DFT results

- monoclinic ZrRb2F4Cl2 in C2/m, No. 12: SevenNet-0 (machine-learned potential) formation energy per atom -2.92 eV per atom
- α-ZnP2 in P4_32_12, No. 96, +1% biaxial strain in the (001) plane: HSE computed energy gap 2.17 eV [expt.: unstrained ZnP2 (P41212): band gap = 2.21 eV (optical spectra)]
- B2 MnPd in Pm-3m, +2% biaxial strain in the (110) plane: HSE (remark: not the ground state) N(E) within ~0.2 eV of E_F 0.356 states/eV per atom, spin polarization near E_F -20.48 %, largest single-site spin moment (m_max) 4.497 Bohr magnetons, avg. in-plane stress (+ = tension) 3.134 GPa [expt.: unstrained MnPd (P4/mmm): ordered moment = 4.4 μB (for Mn, neutron diffraction)]
- rhombohedral Ti3W4 in R3m, No. 160: r²SCAN room-temperature resistivity 32.5 μΩ cm
- hexagonal YNaO2 in P6_3/mmc, No. 194: r²SCAN unit-cell parameter a 3.391 angstrom, c-axis lattice parameter 11.26 angstrom, ρ 4.263 g/cm3, avg. NN distance r_NN 2.351 angstrom
- trigonal TlCdKCl6 in P312, No. 149: GGA-PBEsol electron band mass 0.80 mₑ
- KGdTe2 in R-3m, +1.6% uniaxial strain along [0001]: GGA-PBEsol unit-cell parameter a 4.444 angstrom, c-axis lattice parameter 24.66 angstrom, ρ 5.334 g/cm3, avg. NN distance r_NN 3.195 angstrom, shortest Te–X distance (X in the first shell) 3.094 angstrom, longest center-to-vertex distance in the Te coordination polyhedron 3.500 angstrom [expt.: unstrained KGdTe2 (R-3m): a = 4.497 Å (single crystal, single-crystal X-ray diffraction)]
- Mg2Y3Li in P4/mmm: MACE-MPA-0 (machine-learned potential) lowest optical phonon frequency at Γ (imaginary shown as negative) 68.57 cm^-1
- Zn2SiO4-V in Imma: PBEsol+D3(BJ) computed direct gap E_g,dir 2.417 eV [expt.: Zn2SiO4 (willemite, R-3): band gap = 5.4 eV]
- orthorhombic BiSeCl in Cmc2_1, No. 36: HSE06+D3(BJ) computed energy gap 1.95 eV
- Ga4GeAs2Se in I-42m: r²SCAN ρ 5.182 g/cm3, avg. NN distance r_NN 2.443 angstrom, unit-cell parameter a 5.696 angstrom, c-axis lattice parameter 11.46 angstrom, avg. NN distance at the As site (4 neighbors) 2.461 angstrom
- hexagonal Ta4C2PS in P-6m2, No. 187, on the lattice of V4C2PS: GGA-PBEsol room-temperature resistivity 14.3 μΩ cm
- YCu4Ga in Cmmm: sX-LDA N(E) within ~0.2 eV of E_F 0.341 states/eV per atom
- monoclinic HgMgO2 in C2/c, No. 15: GGA-PBEsol formation energy per atom -1.54 eV per atom
- TaNi2Cu in Pmmm: OFR2 V/N 12.4 Å³ per atom
- Cd4SbAsCl2 in I-4: r²SCAN lowest optical phonon frequency at Γ (imaginary shown as negative) 27.10 cm^-1
- V2GeN in P63/mmc, on the lattice of Ti2GeN: HSE N(E) within ~0.2 eV of E_F 0.647 states/eV per atom
- CaGeP2 in I-42d: optB88-vdW (remark: doubtful: it includes the strain energy of another functional's geometry) formation energy per atom -0.58 eV per atom
- orthorhombic Al3Fe3PtRu2Ti3 in Imm2, No. 44: HSEsol computed energy gap 0.00 eV
- HfZr2C3 in P3m1: GLLB-SC computed direct gap E_g,dir 1.102 eV
- RbGaGeBr2Cl4 in C2: SCAN+rVV10 reciprocal of the direction-averaged inverse hole effective mass 3.045 mₑ
- orthorhombic BiAsO4 in Pbcn, No. 60: PET-OMat-S (machine-learned potential) V/N 13.6 Å³ per atom [expt.: BiAsO4 (P21/c): volume = 13.35 Å³/atom (diffraction)]
- monoclinic HgCd3Sb4As2P2 in Cm, No. 8: SOGGA V/N 23.0 Å³ per atom
- SnGe3C2 in P3m1, +1.6% biaxial strain in the (0001) plane: r²SCAN lowest optical phonon frequency at Γ (imaginary shown as negative) 72.69 cm^-1